Calculated properties

- TiZr2N3 (space group I4/mmm), on the lattice of HfZr2N3: r2SCAN c-axis resistivity–mean free path product 19.87 10⁻¹⁶ Ω m²
- Mg3Sb2 (space group P-3m1), -0.5% uniaxial strain along [11-20]: r2SCAN lowest q = 0 optical phonon frequency ν_opt (minus sign if imaginary) 77.23 1/cm
- cubic BAs, +2.4% uniaxial strain along [111]: PBEsol cell volume per atom 14 A^3/atom; vs measured: unstrained BAs (F-43m): volume = 13.63 Å³/atom (diffraction)
- AlB2-type ZrB2 (space group P6/mmm), -2.4% biaxial strain in the (11-20) plane: r2SCAN lowest q = 0 optical phonon frequency ν_opt (minus sign if imaginary) 469.5 1/cm, electron-phonon coupling strength λ 0.120, electron mean free path λ (300 K) 53.88 nm
- InLaGe (space group P6_3/mmc): PET-OMAD-S (machine-learned potential) isotropic shear modulus μ (Hill approximation) 26.66 GPa, Young's modulus E in the Hill approximation 69.47 GPa, Voigt-Reuss-Hill Poisson ratio ν_VRH 0.303, longitudinal sound velocity vl (polycrystalline) 3.678 km/s, polycrystalline transverse sound velocity 1.955 km/s, Debye characteristic temperature from elastic data 219.8 K
- Ga2CS (space group P6_3/mmc): PBE average DOS within approximately ±0.2 eV of the Fermi level 0.167 states/eV per atom
- nickeline (NiAs), at 4 GPa: r2SCAN calculated band gap Eg 0.0 eV; vs measured: NiAs (niccolite, P63/mmc) at ambient pressure: band gap = 0 eV (metallic, no gap)
- rhombohedral NbKO3: PBEsol cell volume per atom 13 A^3/atom; vs measured: NbKO3 (P4mm): volume = 12.98 Å³/atom (diffraction)
- Ba3SrCl8 (space group Pm-3m): PBEsol conduction-band effective mass 0.61 m_e
- TiZr2TaN4 (space group P4/mmm): r2SCAN (remark: without LO-TO splitting) highest Γ-point phonon frequency 563 1/cm
- NbAs (space group I4_1md), at 10 GPa: PBEsol C44 100.0 GPa, Voigt-Reuss-Hill Poisson ratio ν_VRH 0.293, longitudinal sound velocity vl (polycrystalline) 6.496 km/s, polycrystalline transverse sound velocity 3.514 km/s, Debye characteristic temperature from elastic data 460.4 K; vs measured: NbAs (Weyl semimetal phase, I41md) at ambient pressure: Debye temperature = 450 K (single crystal, calorimetric, thermal relaxation calorimetry)
- B2 AgMg (space group Pm-3m), at 15 GPa: r2SCAN calculated band gap Eg 0.0 eV; vs measured: AgMg (Pm-3m) at ambient pressure: band gap = 0 eV (metallic, no gap)
- Ta3NbP4 (space group C2): PBE polycrystalline transverse sound velocity 3.522 km/s, Debye characteristic temperature from elastic data 462.5 K
- half-Heusler PtScSb: PBEsol Voigt-Reuss-Hill Poisson ratio ν_VRH 0.297, longitudinal sound velocity vl (polycrystalline) 4.627 km/s, polycrystalline transverse sound velocity 2.487 km/s, Debye characteristic temperature from elastic data 299.9 K
- Be (space group P63/mmc): r2SCAN cell volume per atom 8 A^3/atom; vs measured: volume = 8.11 Å³/atom (diffraction)
- PtAgW2 (space group Pmm2), on the lattice of W2IrPt: PBEsol average nearest-neighbor distance ⟨dNN⟩ 2.696 Å, mean distance d_avg of the 12 nearest atoms from the Ag site 2.762 Å
- ZnLiSb (space group P4/nmm): SevenNet-0 (machine-learned potential) heat of formation -0.3 eV atom⁻¹
- AlTi3C (space group Pm-3m), -2.25% biaxial strain in the (001) plane: r2SCAN average DOS within approximately ±0.2 eV of the Fermi level 0.577 states/eV per atom, orientationally averaged unscreened plasma frequency 3.259 eV, Drude ħω_p (ab-plane component) 3.090 eV, c-axis unscreened plasma energy 3.574 eV, directionally averaged resistivity–mean free path product 15.27 10⁻¹⁶ Ω m², bulk resistivity × MFP, basal plane 16.82 10⁻¹⁶ Ω m²
- CdBeSSe (space group P3m1): MACE-MPA-0+D3(BJ) (machine-learned potential) heat of formation -0.7 eV atom⁻¹
- Ga3AlN4 (space group P-43m): PBEsol direction-averaged hole mass mh (harmonic mean) 0.467 m_e, isotropic shear modulus μ (Hill approximation) 108.0 GPa, Young's modulus E in the Hill approximation 272.7 GPa, C11 274.2 GPa, C12 149.8 GPa
- alpha-Ga, at 5 GPa: MACE-MPA-0 (machine-learned potential) (remark: without LO-TO splitting) highest Γ-point phonon frequency 244 1/cm; vs measured: Ga (Cmce) at ambient pressure: highest zone-centre phonon = 246 cm⁻¹ (Raman scattering)
- zeta′-SnAu5: LDA (VWN) average DOS within approximately ±0.2 eV of the Fermi level 0.285 states/eV per atom
- YScTa2O8 (space group P2): LDA cell volume per atom 11 A^3/atom
- antifluorite Na2Se, at 3 GPa: PBEsol (remark: doubtful) direction-averaged hole mass mh (harmonic mean) 0.726 m_e